1. tetragonal lithium phosphate (Li3PO4) (No. 121): RPA@r2SCAN E_f -2.6 eV/atom; vs experiment: Li3PO4 (Pmn21): formation enthalpy = -2096 kJ/mol (powder, 298.15 K, evaluated thermochemical data)
2. rhombohedral Zn2Hg2Cd3Te7 (No. 160): GGA-PBEsol E_f -0.3 eV/atom
3. hexagonal AlCa3AsO3 (No. 194): r²SCAN E_f -2.5 eV/atom
4. cubic SnAl3Pd2 (No. 224): SCAN+rVV10 (remark: doubtful: it includes the strain energy of another functional's geometry) E_f -0.7 eV/atom
5. orthorhombic NbZrSi (No. 46): rSCAN E_f -0.7 eV/atom
6. K3NaSe2 (P-4m2): GGA-PBEsol E_f -1.0 eV/atom
7. HfRh4Zn2Si (P4/mmm): TM E_f -0.8 eV/atom
8. orthorhombic Pt3Ir3Nb2 (No. 69): AM05 E_f -0.6 eV/atom
9. hexagonal LuHBr2 (No. 194): r2SCAN+rVV10 E_f -1.8 eV/atom
10. In2Al3As5 (R-3m): r²SCAN E_f -0.2 eV/atom
11. orthorhombic AlCu2Ag (No. 25): optB88-vdW E_f -0.1 eV/atom
12. trigonal Ti2ZrTe6 (No. 162): BEEF-vdW E_f -0.7 eV/atom
13. tetragonal ordered GaAs0.5Sb0.5 (No. 129): PET-OMat-S (machine-learned potential) E_f 0.0 eV/atom
14. LiYSSe (R3m): GGA-PBEsol E_f -1.8 eV/atom
15. trigonal NbTaSiC3 (No. 156): GGA-PBEsol E_f 0.1 eV/atom
16. LaAuZnAs2 (P3m1): PET-OMat-S (machine-learned potential) E_f -0.7 eV/atom
17. rhombohedral ZnTa2C (No. 160): PET-OMat-S (machine-learned potential) E_f -0.4 eV/atom
18. Zr3C2N (I4/mmm): r2SCAN-L E_f -1.3 eV/atom
19. BaMgAg (I4/mmm): GGA-PBEsol E_f -0.2 eV/atom
20. orthorhombic Ni6Lu2YCa3 (No. 65): vdW-DF-cx (remark: doubtful: it includes the strain energy of another functional's geometry) E_f -0.2 eV/atom
21. trigonal Al2In4AsSb5 (No. 156): WC (remark: doubtful: it includes the strain energy of another functional's geometry) E_f -0.1 eV/atom
22. tetragonal ZnYAgCa (No. 99): SOGGA E_f -0.3 eV/atom
23. monoclinic LuSbI6 (No. 5): SevenNet-0+D3(BJ) (machine-learned potential) E_f -1.2 eV/atom
24. monoclinic Rb2TeBr4I2 (No. 12): GGA-PBEsol E_f -1.1 eV/atom
25. AuSbO4 (I-4): WC (remark: doubtful: it includes the strain energy of another functional's geometry) E_f -0.6 eV/atom
26. hexagonal Ga2Mo2C (No. 194): HSE (remark: doubtful: it includes the strain energy of another functional's geometry) E_f -0.2 eV/atom
27. orthorhombic VCuO3 (No. 63): HSE E_f -1.8 eV/atom
28. La4Sc4SeS (C2/m): r²SCAN E_f -0.6 eV/atom
29. rhombohedral Nb3ZrC3 (No. 160): HSE E_f -0.7 eV/atom
30. cubic LiK2Sb (No. 216): GGA-PBEsol E_f -0.4 eV/atom
31. rhombohedral lead hafnate (PbHfO3) (No. 160): GGA-PBEsol E_f -2.7 eV/atom
32. orthorhombic Zn4CdSe4Te (No. 44): HSE E_f -0.8 eV/atom